- beta-iron(II) sulphate: r²SCAN+U+rVV10 volume 11.7 Å³ per atom; vs lab value: volume 11.81 Å³/atom (293 K, diffraction)
- antimony mononitride (SbN) (Pmn2$_1$): r²SCAN+rVV10 volume 18.8 Å³ per atom
- Lu$_3$O$_6$Rh (R$\bar{3}$): r²SCAN+rVV10 volume 12.9 Å³ per atom
- BaNi2Ge2O8 (P-1): DFT-r2SCAN volume 13.0 Å³ per atom
- BK$_2$NaP$_2$ (C2/m): DFT-r2SCAN volume 27.1 Å³ per atom; vs lab value: volume 27.16 Å³/atom (diffraction)
- Cl$_6$Cs$_2$LiTl (Fm$\bar{3}$m): r²SCAN+rVV10 volume 27.6 Å³ per atom
- Cl$_6$Gd$_3$N (C2/m): r²SCAN+rVV10 volume 26.3 Å³ per atom
- RaTe (Fm-3m), no spin: DFT-r2SCAN volume 47.9 Å³ per atom